DFT results

SrMnAs2O7 [P-1, triclinic] by PBE+U => average volume per atom 14 Å3/atom
Cs2Pb2ClBr5 [Fmm2], -0.8% biaxial strain in the (010) plane by SevenNet-l3i5 (machine-learned potential) => average volume per atom 41 Å3/atom
SnO [Cmce], started as Cmce by PBE+D3(BJ) => average volume per atom 18 Å3/atom; vs observed: SnO (P4/nmm): volume 17.48 Å³/atom (diffraction)
HgZn2Sn3P6 [P-4m2], +2% biaxial strain in the (110) plane by PW91 => average volume per atom 25 Å3/atom
Pd8PI [P-4, tetragonal] by DFT (PBE) => average volume per atom 17 Å3/atom
TbRh4Co [Cmcm, orthorhombic] by DFT (PBE) => average volume per atom 16 Å3/atom
Ti2Si3C5 [P3m1, trigonal] by DFT-LDA => average volume per atom 11 Å3/atom
Ir2Pd [I4/mmm, tetragonal], -0.8% (001) biaxial strain by SCAN => average volume per atom 14 Å3/atom